First-principles data

O2Si (No. 19), point defect Mg_Si (site 2 of 2), 1 of 16 replaced by DD-RSH-CAM => calculated maximum bandgap in the neighbourhood of the Fermi energy 4.703 eV, calculated energy of the lowest unoccupied state relative to the highest occupied state 3.958 eV, total spin magnetic moment of the cell 2 μB, highest spin magnetic moment among all atomic sites 0.734 μB [experiment: O2Si (P3221): optical gap = 8.5 eV (the onset of absorption, not the exciton's peak, at 80 K, by optical absorption, on a single crystal)]
F2O2U, nanosheet by LDA+U+SOC => calculated maximum bandgap in the neighbourhood of the Fermi energy 4.112 eV, calculated energy of the lowest unoccupied state relative to the highest occupied state 4.112 eV
Cd4S4SeZn (No. 8), point defect V_S^{0} (site 3 of 4), 30-atom supercell by HSE => calculated maximum bandgap in the neighbourhood of the Fermi energy 1.937 eV, calculated energy of the lowest unoccupied state relative to the highest occupied state 1.937 eV
InAl2P3 (P3m1), Ge substituting for Al (site 4 of 4), 1 in 16 by r2SCANh (remark: doubtful) => calculated maximum bandgap in the neighbourhood of the Fermi energy 0.422 eV, total spin magnetic moment of the cell 0.500 μB, highest spin magnetic moment among all atomic sites 0.080 μB
CuGeS7Y3 (No. 173), point defect Se_S (site 2 of 3), 1 of 28 replaced by DD-RSH-CAM => calculated maximum bandgap in the neighbourhood of the Fermi energy 3.169 eV, calculated energy of the lowest unoccupied state relative to the highest occupied state 3.169 eV [experiment: undoped CuGeS7Y3 (hexagonal, P63): band gap = 2.12 eV (approximate value)]
ordered In0.6Al0.4P (No. 8), point defect Al_In^{0} (site 2 of 3), 30-atom supercell by GW (G0W0@HSE06) => calculated maximum bandgap in the neighbourhood of the Fermi energy 2.377 eV, calculated energy of the lowest unoccupied state relative to the highest occupied state 2.377 eV [experiment: In0.6Al0.4P (alloy, P63mc): band gap = 2.23 eV (nanostructure, 300 K, photoluminescence)]
AlB2GaN4 (No. 156), point defect Ge_Ga (site 1 of 2), with 25% germanium by HISS => calculated maximum bandgap in the neighbourhood of the Fermi energy 1.148 eV, calculated energy of the lowest unoccupied state relative to the highest occupied state 1.107 eV, total spin magnetic moment of the cell 1 μB, highest spin magnetic moment among all atomic sites 0.211 μB
CdHgSe8Zn6 (No. 111), point defect Sb_Zn (site 1 of 3), with 16.7% antimony by HISS => calculated maximum bandgap in the neighbourhood of the Fermi energy 1.311 eV, calculated energy of the lowest unoccupied state relative to the highest occupied state 0.000 eV, total spin magnetic moment of the cell 1 μB, highest spin magnetic moment among all atomic sites 0.364 μB